DFT results

Task: estimate the PBE+U result for Cs₂AgNiF₆ (No. 166).
Answer: magnetization M 0.10 μB per atom

Task: estimate the DFT-PBEsol result for BaTiO3 (Amm2) (-2% biaxial strain in the (100) plane).
Answer: volume 12.5 Å³ per atom
Experimentally, unstrained BaTiO3 (Amm2) has a volume of 12.87 Å³/atom (diffraction).